r2SCAN+rVV10 gives cubic double perovskite Rb2NaBiF6 an atomic volume of 17.7 Å3/atom. Measurements on it find a volume of 18.24 Å³/atom (diffraction).